Simulation summary

Calculations on monoclinic Pt3Ag2 in C2/m, No. 12 with DFT-HSE06 yield a mean atomic volume of 15.9 Å³/atom.
Calculations on Sn5Si2C in P3m1 (at 4 GPa) with DFT-PBEsol yield a mean atomic volume of 24.2 Å³/atom.
Calculations on Bi2Te2O7 in C2/m (-2% uniaxial strain along [100]) with PET-MAD-S 1.6+D3(BJ) (machine-learned potential) yield a mean atomic volume of 16.1 Å³/atom.
With r²SCAN+SOC, we obtain for Y2Ir2Cu in Immm (-4.5% uniaxial strain along [010]) a mean atomic volume of 19.3 Å³/atom.
Calculations on tetragonal FePdCu2 in P4mm, No. 99 with MACE-MPA-0 (machine-learned potential) yield a mean atomic volume of 13.0 Å³/atom.
Calculations on rocksalt tin telluride with N12 yield a mean atomic volume of 31.4 Å³/atom. When it is measured, the volume is 31.11 Å³/atom (diffraction).
Calculations on Co6In2CN in Fm-3m with GAM yield a mean atomic volume of 11.5 Å³/atom.
With PET-OMat-S (machine-learned potential), we obtain for CaHOI in P63mc (at 1.5 GPa) a mean atomic volume of 19.4 Å³/atom.
Calculations on MgTe in Fm-3m (+4.5% biaxial strain in the (111) plane) with vdW-DF3-opt1 yield a mean atomic volume of 27.6 Å³/atom. As measured, unstrained MgTe (P63mc) has a volume of 33.00 Å³/atom (diffraction).
With BEEF-vdW, we obtain for zincblende mercury selenide (under biaxial strain of +2% in the (110) plane) a mean atomic volume of 32.6 Å³/atom. Experimentally, unstrained HgSe (F-43m) has a volume of 28.07 Å³/atom (diffraction).
With DFT-PBEsol, we obtain for WZn2Ag in P4/mmm a mean atomic volume of 14.7 Å³/atom.
Calculations on tetragonal NiCuIn4 in P4/mmm, No. 123 (pressure: 1.5 GPa) with PET-MAD-S 1.6 (machine-learned potential) yield a mean atomic volume of 19.8 Å³/atom.
Calculations on Ga2AlPAs2 in Cm with PET-OMat-S (machine-learned potential) yield a mean atomic volume of 22.7 Å³/atom.
Calculations on RbF2 in I4/mmm (+3% uniaxial strain along [100]) with AM05 yield a mean atomic volume of 20.1 Å³/atom.
Calculations on C15 NbCr2 in Fd-3m, No. 227 (-0.8% axial strain in the [001] direction) with HISS+SOC yield a mean atomic volume of 13.4 Å³/atom. Measurements on unstrained NbCr2 (Fd-3m) find a volume of 14.13 Å³/atom (diffraction).
With PET-OMAD-S (machine-learned potential), we obtain for YZrF6 in Fm-3m a mean atomic volume of 19.4 Å³/atom.
Calculations on orthorhombic GeSiO4 in Cmmm, No. 65 (pressure: 3 GPa) with DFT-PBEsol yield a mean atomic volume of 8.6 Å³/atom.
Calculations on Pb2CdSnSe4 in R3m (+0.8% uniaxial strain along [0001]) with SCAN+rVV10 yield a mean atomic volume of 26.9 Å³/atom.
With DFT-r2SCAN, we obtain for tetragonal TiW5Si4 in P4/mmm, No. 123 a mean atomic volume of 14.5 Å³/atom.
Calculations on tetragonal GaAlN2 in P4/mmm, No. 123 (under biaxial strain of +1% in the (100) plane) with DFT-PBEsol yield a mean atomic volume of 9.0 Å³/atom.
Calculations on hexagonal Mg2Mn3O8 in P63mc, No. 186 with DFT-HSE06 (remark: doubtful: the cells may differ in a second way, such as a distortion that only some of them made, so their differences needn't come from the stated change) yield a mean atomic volume of 10.1 Å³/atom.
With SOGGA, we obtain for rhombohedral InB3P3Sb in R3m, No. 160 a mean atomic volume of 15.9 Å³/atom.
With HSEsol, we obtain for rhombohedral Tl2Ga2AlSb5 in R3m, No. 160 a mean atomic volume of 31.1 Å³/atom.
With DFT-PBEsol, we obtain for anti-La2O3-type Mg3Sb2 (+0.5% axial strain in the [0001] direction) a mean atomic volume of 25.9 Å³/atom. As measured, unstrained Mg3Sb2 (P-3m1) has a volume of 26.18 Å³/atom (diffraction).
With DFT (LDA), we obtain for monoclinic LaAuS2 in C2/m, No. 12 a mean atomic volume of 25.9 Å³/atom.
With SOGGA, we obtain for Hf3MoC4 in Cmmm a mean atomic volume of 11.5 Å³/atom.
Calculations on tetragonal Y2ScCu3 in P4/mmm, No. 123 with PET-OMAD-S (machine-learned potential) yield a mean atomic volume of 18.8 Å³/atom.
With rVV10, we obtain for trigonal Sn3S2Se4 in P3m1, No. 156 a mean atomic volume of 25.9 Å³/atom.
Calculations on orthorhombic InGa4As4P in Imm2, No. 44 with DFT (LDA) yield a mean atomic volume of 22.9 Å³/atom.
Calculations on orthorhombic Ga3B2As4Sb in Imm2, No. 44 with WC yield a mean atomic volume of 20.2 Å³/atom.
With DFT (LDA), we obtain for rhombohedral In2S2Se in R-3m, No. 166 a mean atomic volume of 22.0 Å³/atom.
With DFT-r2SCAN, we obtain for tetragonal Ir4Ga3Ge in P4/mmm, No. 123 a mean atomic volume of 14.0 Å³/atom.